At the DFT-PBE level, Pt4Ni2Ge2Si (Amm2, no. 38) shows a calculated band gap of 0.00 eV.
At the MACE-MPA-0 (machine-learned potential) level, AgNiAsCl (R3m, no. 160) shows an atomic volume of 18.6 Å^3/atom.
At the SevenNet-0 (machine-learned potential) level, LaTaO4 (Pmn21, no. 31) shows a heat of formation of -3.12 eV per atom.
According to SCAN, PbVO3 (P4mm) (spins alternating (001) planes) (remark: doubtful: it includes the strain energy of another functional's geometry) has a ΔE with respect to the FM-initialized state of -0.84 meV per V atom.
At the SevenNet-l3i5 (machine-learned potential) level, C15 HfZn2 (Fd-3m, no. 227) (remark: without LO-TO splitting) shows a maximum zone-center phonon frequency (no LO-TO splitting) of 253 cm^-1.
According to DFT (LDA), low quartz (SiO2) has an atomic volume of 11.4 Å^3/atom. Measurements on it find a volume of 12.56 Å³/atom (diffraction).
According to DFT-PBE, Pd3AgCoIn (P3m1, no. 156) has a density of states N(E) averaged over approximately EF ± 0.2 eV of 1.016 states/eV per atom, a spin polarization near the Fermi level of -62.03 % and a maximum local spin moment of 2.123 μ_B.
At the DFT-PBE level, monoclinic TiO (-1% (001) biaxial strain) shows a lattice constant a of 9.239 angstrom, a length of lattice vector b of 4.126 angstrom, a c-axis length of 5.889 angstrom, a mass density of 4.947 g cm⁻³, an average nearest-neighbour interatomic distance of 2.038 angstrom and a shortest bond length from O to its first coordination sphere of 1.997 angstrom. In experiments on TiO (C2/m), a = 9.342 Å (polycrystal, powder XRD, on the paper's own axes). In experiments on unstrained TiO (α, monoclinic, C2/m), the density is 4.93 g/cm³ (theoretical density).